Formula & Symmetry & Case & Method & Remark & Calculated band gap [eV] & expt. \\
\hline
InCuCo & I4mm & under an applied pressure of 4 GPa & HISS & - & 0.00 & - \\
Cu$_{3}$NiCo$_{2}$ & P3m1 & - & MGGAC & - & 0.00 & - \\
InGaPAs & Pmm2 & - & DFT-LDA & doubtful: the gap is so narrow that the bands may be crossed or inverted & 0.07 & - \\
TiO$_{2}$ & P6$_{3}$/mmc & - & rSCAN & - & 3.89 & TiO2 (I41/amd): band gap = 3.4 eV \\
Ge$_{2}$H$_{2}$Cl$_{4}$ & P2$_{1}$/c & - & HISS & - & 6.07 & - \\
Ru5Pt2Si2Ge2 & P3m1 & at 20 GPa & r2SCAN meta-GGA & - & 0.00 & - \\
NbTa$_{3}$K$_{4}$O$_{12}$ & Im$\bar{3}$m & - & HSE12 & - & 3.74 & - \\
RbLiCrO4 & P63 & - & B1WC & - & 4.40 & - \\
WCl$_{3}$Br & C2/m & under an applied pressure of 1.5 GPa & vdW-DF-C09 & - & 0.00 & - \\
WLi$_{3}$O$_{3}$H$_{3}$ & R3 & - & r2SCAN meta-GGA & - & 3.62 & - \\
TaTi$_{4}$C$_{5}$ & I4/m & at the lattice parameters of Zr$_{4}$TaC$_{5}$ & HSEsol+SOC & - & 0.00 & - \\
Ti6Ga2C & I4/mmm & on the lattice of V6Ga2C & r2SCAN meta-GGA & - & 0.00 & - \\
W$_{2}$PbSnZn$_{2}$O$_{12}$ & P$\bar{3}$ & - & MN15-L & - & 1.97 & - \\
Ag2In2GaSn3 & C222 & +2% biaxial strain in the (100) plane & DFT (PBEsol) & - & 0.00 & - \\
fluorite-type SnO2 & Fm-3m & - & HSE12s & - & 2.10 & SnO2 (P42/mnm): band gap = 3.6 eV (300 K, optical) \\
C$_{2}$Br$_{6}$Zn & P2$_{1}$/c & under an applied pressure of 2 GPa & rVV10 & - & 1.82 & - \\